## O1-NiO2 [P-3m1, no. 164], sheet, 2L
HSE03 results
electron affinity: 7.0 eV

## Janus SnSSe [P3m1], sheet, 3 layers
optB88-vdW results
remark: doubtful
electron affinity: 6.0 eV

## Pt4TeS3Se4, sheet
HSE results
remark: doubtful
electron affinity: 4.3 eV

## HgCd2Cl6, neutral vacancy on the Cd sublattice (V_{Cd}) in a sheet, 27-atom supercell
HSE06@PBE results
electron affinity: 7.9 eV

## rhombohedral Ga2PSb(11-20) surface [R3m, no. 160], film 6.2 angstroms in thickness
vdW-DF results
electron affinity: 4.6 eV

## InSb, (110) film, thickness ≈ 9 Å, As substituted for the outermost Sb
r²SCAN results
electron affinity: 4.0 eV

## α-GeSe, sheet, thickness 1 layer
rVV10 results
electron affinity: 3.5 eV
experiment: GeSe (Pnma): electron affinity = 4.27 eV (ionisation energy less the band gap)

## PdPtSe2S2, sheet
GGA-PBE results
remark: doubtful
electron affinity: 4.4 eV